Calculated properties

montroydite (mercuric oxide) | HISS | calculated width of the largest electronic gap close to E_F 3.069 eV | calculated gap between the highest occupied and lowest unoccupied levels 3.069 eV [lab value: band gap 2.19 eV (photoconductivity)]
PbCdSe₂ (space group No. 160), antimony-for-selenium substitution (Sb_Se) (3-fold site), sublattice concentration 1/14 | DD-RSH-CAM (remark: doubtful) | calculated width of the largest electronic gap close to E_F 0.511 eV | calculated gap between the highest occupied and lowest unoccupied levels 0.511 eV
K₃Nb₂BiO₉ (space group No. 164), nitrogen-for-oxygen substitution (N_O) (next to 2 Nb), sublattice concentration 1/18 | vdW-DF-cx (remark: doubtful) | calculated width of the largest electronic gap close to E_F 0.260 eV
SrBiO3 (space group R3), neutral Sr vacancy (site 1 of 2), 30-atom cell | HSE06 (remark: doubtful: the moment doesn't fit the electron count, so bands are partly filled on this k-mesh) | calculated width of the largest electronic gap close to E_F 0.795 eV | calculated gap between the highest occupied and lowest unoccupied levels 0.000 eV | net spin magnetization integrated over the cell 1 μ_B | maximum local spin moment 0.128 μ_B
FrMnCl3 (space group P63/mmc), Al substituting for Mn, 1 in 6 | DD-RSH-CAM | calculated width of the largest electronic gap close to E_F 6.176 eV | net spin magnetization integrated over the cell 24 μ_B | maximum local spin moment 4.654 μ_B
K6MnTe4 (space group P63mc), Fe substituting for Mn, 1 in 4 | HSE06 (remark: doubtful) | calculated width of the largest electronic gap close to E_F 2.365 eV
MgC2 (space group P42/mnm), Ir substituting for Mg, 1 in 16 | r2SCAN | calculated width of the largest electronic gap close to E_F 1.609 eV | calculated gap between the highest occupied and lowest unoccupied levels 1.609 eV
PbBi3Fe3TiO12 (space group P1), neutral O vacancy (site 11 of 12), 40-atom cell | N12-SX (remark: not the ground state) | calculated width of the largest electronic gap close to E_F 2.009 eV | calculated gap between the highest occupied and lowest unoccupied levels 2.009 eV | net spin magnetization integrated over the cell 28 μ_B | maximum local spin moment 4.053 μ_B
kesterite CZTS, nickel-for-tin substitution (Ni_Sn), sublattice concentration 1/5 | N12-SX | calculated width of the largest electronic gap close to E_F 0.459 eV | calculated gap between the highest occupied and lowest unoccupied levels 0.000 eV | net spin magnetization integrated over the cell 2 μ_B | maximum local spin moment 1.462 μ_B
OsClBr₃ (space group No. 9) | HISS | calculated width of the largest electronic gap close to E_F 1.645 eV | calculated gap between the highest occupied and lowest unoccupied levels 1.645 eV | maximum local spin moment 1.355 μ_B
SrAsH (space group No. 11) | PBE0 | calculated width of the largest electronic gap close to E_F 1.890 eV | calculated gap between the highest occupied and lowest unoccupied levels 1.890 eV
Ga₅AlAs₂Sb₄ (space group No. 8), neutral antimony antisite on the arsenic site (Sb_As) (next to 2 Al and 2 Ga), 36-atom supercell | HSE06 | calculated width of the largest electronic gap close to E_F 0.569 eV | calculated gap between the highest occupied and lowest unoccupied levels 0.569 eV
CaZr₂TeO₈ (space group No. 65), yttrium-for-calcium substitution (Y_Ca), sublattice concentration 1/4 | HSE06 | calculated width of the largest electronic gap close to E_F 3.176 eV | calculated gap between the highest occupied and lowest unoccupied levels 0.000 eV
magnesium orthogermanate (space group No. 141) | PBEsol+SOC | calculated width of the largest electronic gap close to E_F 3.349 eV | calculated gap between the highest occupied and lowest unoccupied levels 3.349 eV [lab value: Mg2GeO4 (spinel, Fd-3m): optical gap 5.1 eV (film, spectroscopic ellipsometry)]
In2Ga3P5 (space group C2) | HSE06 | calculated width of the largest electronic gap close to E_F 2.118 eV | calculated gap between the highest occupied and lowest unoccupied levels 2.118 eV [lab value: Ga0.6In0.4P (alloy, F-43m): optical gap 1.85 eV (continuous film 3-3.5 nm thick on GaP(111), ion-implanted and annealed, light absorption edge extrapolation)]
BaMgBiH (space group P3m1) | evGW0@r²SCAN | calculated width of the largest electronic gap close to E_F 2.268 eV | calculated gap between the highest occupied and lowest unoccupied levels 2.268 eV
Fr4TlF5 (space group I4), neutral Fr-on-Tl antisite, 40-atom cell | LDA | calculated width of the largest electronic gap close to E_F 4.305 eV | calculated gap between the highest occupied and lowest unoccupied levels 4.305 eV
lead metastannate (space group No. 15), sulfur-for-oxygen substitution (S_O) (site 1 of 3), sublattice concentration 1/24 | PBEsol | calculated width of the largest electronic gap close to E_F 1.006 eV | calculated gap between the highest occupied and lowest unoccupied levels 1.006 eV [lab value: undoped PbSnO3 (Fd-3m): band gap 2.8 eV (powder, UV-vis diffuse reflectance)]
Sn₂GeSiO₈ (space group No. 10), neutral silicon antisite on the tin site (Si_Sn), 48-atom supercell | HSE06 | calculated width of the largest electronic gap close to E_F 3.210 eV | calculated gap between the highest occupied and lowest unoccupied levels 3.210 eV
K₃CuC₄N₄ (space group No. 161), silicon-for-carbon substitution (Si_C) (2-fold site), sublattice concentration 1/8 | GW (G0W0 from r²SCAN) | calculated width of the largest electronic gap close to E_F 5.590 eV | calculated gap between the highest occupied and lowest unoccupied levels 5.590 eV
Ge₄HfSnO₈ (space group No. 10), neutral vacant germanium site (Va_Ge) (site 1 of 2), 42-atom supercell | DD-RSH-CAM | calculated width of the largest electronic gap close to E_F 2.071 eV | calculated gap between the highest occupied and lowest unoccupied levels 2.071 eV
γ-Sr₂GeSe₄, bismuth-for-selenium substitution (Bi_Se) (3-fold site), sublattice concentration 1/16 | HISS | calculated width of the largest electronic gap close to E_F 1.194 eV | calculated gap between the highest occupied and lowest unoccupied levels 1.194 eV | net spin magnetization integrated over the cell 1 μ_B | maximum local spin moment 0.316 μ_B [lab value: undoped Sr2GeSe4 (Ama2): band gap 2.0 eV (optical)]
Ni2Mn3O8 (space group C2/m), Cu substituting for Ni, 1 in 8 | HSE06 | calculated width of the largest electronic gap close to E_F 3.018 eV | calculated gap between the highest occupied and lowest unoccupied levels 3.018 eV | net spin magnetization integrated over the cell 21 μ_B | maximum local spin moment 2.724 μ_B
KLiPdCl₆ (space group No. 149), neutral interstitial chlorine (Clᵢ), 27-atom supercell | PBE0 | calculated width of the largest electronic gap close to E_F 1.663 eV | net spin magnetization integrated over the cell 1 μ_B | maximum local spin moment 0.266 μ_B